1. Ca4P2BrI [R-3m]: r²SCAN+rVV10 volume per atom 28.0 Å³/atom
2. Sn2CSi5 [No. 35]: r2SCAN volume per atom 20.4 Å³/atom
3. C7H4NiO2S7 [No. 15], P = 1 GPa: MACE-MPA-0+D3(BJ) (machine-learned potential) volume per atom 15.0 Å³/atom [lab value: C7H4NiO2S7 (C2/c) at ambient pressure: volume = 15.38 Å³/atom (diffraction)]
4. In2Au2Cu [No. 164]: r2SCAN volume per atom 19.7 Å³/atom
5. BiSc2Se [No. 59]: optB86b-vdW volume per atom 23.3 Å³/atom
6. rock-salt TiC [Fm-3m]: r2SCAN volume per atom 10.2 Å³/atom [lab value: volume = 10.13 Å³/atom (diffraction)]
7. TaGeW2Si2 [No. 38], P = 20 GPa: HSEsol volume per atom 13.6 Å³/atom
8. Zn4BeMgS6 [No. 8]: HSE06 volume per atom 19.3 Å³/atom
9. VCsSe2 [No. 15], ferromagnetic: PBEsol volume per atom 31.8 Å³/atom
10. Na2Al2SeS3 [C2]: PBEsol+D3 volume per atom 21.9 Å³/atom
11. MnTlAgTe2 [No. 22], P = 1.5 GPa: HSE06 volume per atom 28.3 Å³/atom
12. CuCo3W2 [No. 166]: mBEEF volume per atom 12.2 Å³/atom
13. Ag3Ni [No. 139]: r2SCAN (remark: doubtful) volume per atom 15.5 Å³/atom
14. InAl3La4 [No. 12]: PBEsol volume per atom 26.3 Å³/atom
15. C5H7I2N5 [No. 62]: rVV10 volume per atom 13.3 Å³/atom
16. C8H19AlCl2N2 [P21]: SevenNet-l3i5+D3(BJ) (machine-learned potential) volume per atom 9.3 Å³/atom [lab value: volume = 9.81 Å³/atom (100 K, diffraction)]
17. Pt5Ag [P4/mmm]: MS-B86bl volume per atom 15.2 Å³/atom
18. Ru3Ge [No. 221]: MS2 (remark: doubtful) volume per atom 13.8 Å³/atom
19. Pb4SnS2Se3 [R-3m]: PET-OMat-S (machine-learned potential) volume per atom 28.4 Å³/atom
20. Ba2DyBiO6 [Fm-3m], at 4 GPa: PET-OMat-S (machine-learned potential) volume per atom 16.0 Å³/atom [lab value: Ba2DyBiO6 (Fm-3m) at ambient pressure: volume = 15.81 Å³/atom (diffraction)]
21. Ba2Cu2PAs [P-6m2], +3% biaxial strain in the (10-10) plane: r2SCAN volume per atom 25.3 Å³/atom
22. AuMo4 [No. 69]: EAM (force field) volume per atom 16.0 Å³/atom
23. CS2 [P42/mnm]: rVV10 volume per atom 25.8 Å³/atom
24. Co2Ti5 [No. 15], -2% [010] uniaxial strain: PBEsol volume per atom 14.8 Å³/atom